Calculated properties

Task: estimate the HSE06 hybrid DFT result for Sr2NiAgSi6 [Amm2].
Answer: density of states within about 0.4 eV of the Fermi level 0.257 states/eV per atom, shear modulus (Hill average) 47.07 GPa, Young's modulus (Hill average) 118.8 GPa, highest zone-centre vibration of the computed cell 372.7 cm⁻¹, energy of mixing from SrAgSi3 and SrNiSi3 in the I4mm structure -7.471 meV/atom and Poisson's ratio (Hill average) 0.262

Q: What does PET-OMAD-S (machine-learned potential) give for As2 Se4 Sr1 [P1, triclinic]?
A: The formation energy is -0.60 eV per atom.

Task: estimate the GGA-PBEsol result for Al1 Ga1 N3 Sc1 [I4mm, tetragonal] (remark: without LO-TO splitting).
Answer: highest zone-center phonon frequency 711 cm⁻¹

Task: estimate the r2SCAN meta-GGA result for Cu [Fm-3m] (+1% uniaxial strain along [110]).
Answer: volume 11.5 Å³ per atom
Measurements on unstrained Cu (Fm-3m) find a volume of 11.81 Å³/atom (diffraction).